Simulation summary

optB88-vdW predicts that TlCuMnSe2 in I-4m2 (remark: not the ground state) has a largest local magnetic moment (spin contribution) of 4.231 μ_B.

HISS predicts that the (100) face of Au$_{2}$RbPSe$_{4}$ in #23 (t$_{film}$ = 12.8 Å) has an ionization potential of 5.7 eV.

rVV10 predicts that a 2D sheet of Bi$_{2}$PoSe$_{2}$ in #160 (1-layer-thick film) (remark: doubtful) has a conduction band minimum below the vacuum level of 5.3 eV.

HSE06 hybrid DFT predicts that the $\mathrm{Zn_{Mn}}^{0}$ defect in ZnMnF$_{4}$ in #30 (periodic cell with 24 atoms) (remark: not the ground state) has a calculated largest eigenvalue gap in the neighborhood of the Fermi level of 3.804 eV, a calculated HOMO-LUMO energy gap ΔE$_{HL}$ of 3.804 eV, a total spin moment per cell of 15 μ_B and a largest local magnetic moment (spin contribution) of 4.450 μ_B.

PBEsol+DMFT predicts that Ni$_{2}$CoV$_{2}$Si$_{4}$ in #156 has a largest local d moment surviving at long times in the paramagnet of 0.883 μ_B and a max. instantaneous d moment of 2.111 μ_B.

HSE06 hybrid DFT predicts that the $\mathrm{Bi_{Zr}}$ defect in Zr$_{3}$O in #167 (1 out of 24) has an electronic DOS in a window of about ±0.4 eV centered on the Fermi energy of 0.431 states/eV per atom.

MS0 predicts that the (100) surface of SrHfPt in P4/nmm (4.7 Å film) has a workfunction of 2.4 eV.

r2SCAN meta-GGA predicts that Al$_{4}$FeY$_{2}$Ge$_{2}$ in #139 has a lattice constant a of 4.122 angstrom and a cell parameter along the c axis of 19.59 angstrom. When it is measured, a = 4.138 Å (polycrystal, powder XRD).